Calculated properties

According to WC, NbNi9Ga2 [P4/mmm] (under biaxial strain of +2% in the (001) plane) (remark: doubtful: the average over energy may be far from the value at the Fermi level itself, and can even change the other way) has a density of electronic states g(E) within roughly 0.4 eV on either side of the Fermi level of 0.554 states/eV per atom. According to DFT (PBEsol), MgCdGa4O8 [F-43m] (uniaxially strained by +2% along [110]) has a ΔE vs. the undeformed cell of 2.288 meV/atom and a tension-positive uniaxial stress of 3.452 GPa. According to GFN1-xTB (tight binding), MoW3S8 [Imm2] (under biaxial strain of -3% in the (010) plane, other dimensions fixed) has a ΔE vs. the undeformed cell of 23.50 meV/atom and a mean in-plane stress (negative in compression) of -7.788 GPa. At the r2SCAN meta-GGA level, Ta4VCN4 [Cm] (uniaxially strained by +1.5% along [001]) shows a density of electronic states g(E) within roughly 0.2 eV on either side of the Fermi level of 0.382 states/eV per atom, a ΔE vs. the undeformed cell of 3.478 meV/atom and a tension-positive uniaxial stress of 7.282 GPa. At the WC level, Al2Cu [P4/mmm] shows a V/N of 16.0 A^3/atom. Measurements on Al2Cu (I4/mcm) find a volume of 14.96 Å³/atom (diffraction). At the PBE+D3(BJ) level, alpha-silicon nitride [P31c] (under biaxial strain of +1% in the (0001) plane) shows an electron band mass of 0.73 m_e. In experiments on Si3N4 (amorphous), the electron mass is 0.5 m_e (film, approximate value). According to r2SCAN meta-GGA, ScAuSi [P-6m2] has a lattice constant a of 4.223 angstrom, a lattice constant c of 6.880 angstrom, a mass density of 8.439 g/cm³, an average nearest-neighbor distance of 2.612 angstrom, a shortest Si nearest-neighbour distance of 2.501 angstrom and a distance from silicon to the furthest atom in its first coordination sphere of 3.176 angstrom. In the lab, ScAuSi (P-6m2) shows a = 4.212 Å (single crystal, single-crystal diffractometry). According to Tersoff (force field), Ge2Si3 [C2/m] (under biaxial strain of -2.4% in the (001) plane) has a V/N of 20.4 A^3/atom. At the PET-MAD-S 1.6 (machine-learned potential) level, LaIr2Si2 [P4/nmm] shows a V/N of 17.6 A^3/atom. As measured, LaIr2Si2 (I4/mmm) has a volume of 17.18 Å³/atom (diffraction). At the DFT (PBEsol) level, IrNiGe [P63/mmc] shows a formation energy from the elements of -0.22 eV/atom. At the mBJ level, lithium gallate [P4/mmm] shows a calculated Eg of 3.59 eV. As measured, LiGaO2 (Pna21) has a band gap of 5.6 eV (powder, optical band gap). According to DFT (PBEsol), InAlPAs [Pmm2] (-1.5% biaxial strain in the (001) plane) has a distance from phosphorus to the furthest atom in its first coordination sphere of 2.533 angstrom and an out-of-plane strain ε⊥ for the (001) orientation of 1.592 %. At the DFT (PBEsol) level, ScGaAl2N4 [P-42m] ([001], [100] shear strain component = +1.5%) shows an average nearest-neighbor distance of 1.935 angstrom, a shortest Sc nearest-neighbour distance of 2.048 angstrom and a distance from scandium to the furthest atom in its first coordination sphere of 2.056 angstrom. According to rev-vdW-DF2, HfSSe [P3m1] (remark: without LO-TO splitting) has a highest optical phonon frequency at Γ of 297 cm⁻¹. At the DFT-LDA level, TiSeTe [P-6m2] shows a density of electronic states g(E) within roughly 0.2 eV on either side of the Fermi level of 0.663 states/eV per atom. At the DFT (PBEsol) level, KLaTi2O6 [Amm2] (+0.5% biaxial strain in the (001) plane) shows a ΔE vs. the undeformed cell of 0.687 meV/atom and a mean in-plane stress (negative in compression) of 1.877 GPa. According to PBE+D3(BJ), ZnCd3Se4 [I-42m] has a V/N of 23.4 A^3/atom. According to MACE-MPA-0 (machine-learned potential), Ni3Au3Sn2 [R-3m] (+3% biaxial strain in the (10-10) plane) has a V/N of 17.2 A^3/atom. According to PET-OMAD-S (machine-learned potential), MgCd5S3Se3 [P3m1] (under biaxial strain of -1.5% in the (0001) plane) has a V/N of 25.6 A^3/atom. At the DFT-LDA level, a sheet of W2S3Se shows a lattice constant a of 3.152 angstrom, a b lattice parameter of 5.454 angstrom, an average nearest-neighbor distance of 2.401 angstrom, a thickness between the outermost atoms of 3.271 angstrom, a shortest S nearest-neighbour distance of 2.376 angstrom and a distance from sulfur to the furthest atom in its first coordination sphere of 2.389 angstrom. At the TPSS level, kappa-Co3AlC [Pm-3m] (remark: doubtful: the average over energy may be far from the value at the Fermi level itself, and can even change the other way) shows a density of electronic states g(E) within roughly 0.2 eV on either side of the Fermi level of 0.530 states/eV per atom. According to DFT (PBEsol), SrCaHfIrO6 [I-4] (uniaxially strained by +2.25% along [100]) has a V/N of 12.5 A^3/atom. According to HSE06@PBE, cesium hexabromoselenate [Fm-3m] (under biaxial strain of +1% in the (001) plane) has a calculated Eg (direct) of 2.881 eV. According to DFT (PBE), L12 PdCu3 (under biaxial strain of -4.5% in the (001) plane) has a density of electronic states g(E) within roughly 0.2 eV on either side of the Fermi level of 0.334 states/eV per atom and a mean magnitude of the group velocity on the Fermi surface of 7.395 10⁵ m/s. At the PBE+D3(BJ) level, WSTe [R3m] (under biaxial strain of +0.5% in the (0001) plane) shows an out-of-plane strain ε⊥ for the (0001) orientation of -0.286 %. According to DFT (PBE), LuYAl2O6 [R32] (under biaxial strain of +2% in the (0001) plane) (remark: doubtful) has a ΔE vs. the undeformed cell of 11.59 meV/atom. At the DFT-LDA level, Pd6GeSi2 [P-62m] shows a V/N of 13.9 A^3/atom. At the r2SCAN meta-GGA level, cubic gallium phosphide (remark: without LO-TO splitting) shows a highest optical phonon frequency at Γ of 360 cm⁻¹. Experiment gives it a highest zone-centre phonon of 364.2 cm⁻¹ (far-infrared ellipsometry). According to DFT (PBE), cubic GeTiO3 (remark: doubtful) has an electron band mass of 0.28 m_e. According to PET-MAD-S 1.6 (machine-learned potential), Ti2TaNbN4 [P2/m] ([001], [010] shear strain component = +2.4%) has a ΔE vs. the undeformed cell of 2.446 meV/atom and a shear component of the stress tensor of 3.239 GPa. According to DFT (PBEsol), rhombohedral perovskite potassium niobate has a formation energy from the elements of -2.65 eV/atom. As measured, KNbO3 (orthorhombic perovskite, Amm2) has a formation enthalpy of -1336 kJ/mol, or -2.769 eV/atom (powder, 298 K, oxide melt solution calorimetry with thermochemical cycle). According to rev-vdW-DF2, SbBN2 [P-6m2] (same cell size and shape as AlBN2) has a density of electronic states g(E) within roughly 0.4 eV on either side of the Fermi level of 0.206 states/eV per atom.